cubic perovskite VSrO3, ε_biax = -1.5% in the (110) plane by PET-OMat-S (machine-learned potential) → volume 11.7 Å³ per atom [experiment: unstrained VSrO3 (Pm-3m): volume 11.35 Å³/atom (diffraction)]
SnIn (Pm-3m, #221) by rev-vdW-DF2 → energy of formation 0.03 eV per atom
InScO3 (R32, #155) by DFT (LDA) → mean electron mass 0.35 electron masses
zinc oxide (ZnO), ε_biax = -1.5% in the (0001) plane by DFT-PBEsol → volume 11.6 Å³ per atom [experiment: unstrained ZnO (P63mc): volume 11.80 Å³/atom (diffraction)]
Mg3SeTe2 (Imm2, #44), ε_biax = +0.75% in the (010) plane by DFT-r2SCAN → volume 31.3 Å³ per atom
L12 Cu3Au, shear strain of +1.5% between the [110] and [001] directions by DFT-PBEsol → calculated band gap 0.00 eV [experiment: unstrained Cu3Au (Pm-3m): band gap 0 eV (a metal, no gap)]
VZrC2 (P4/mmm, #123) by DFT-PBEsol → density of states at the Fermi level 0.477 states/eV per atom, mean Fermi velocity 4.048 10⁵ m/s
HfZrSr2O6 (P4/mmm, #123) by HSE06@PBE → calculated smallest direct gap 5.678 eV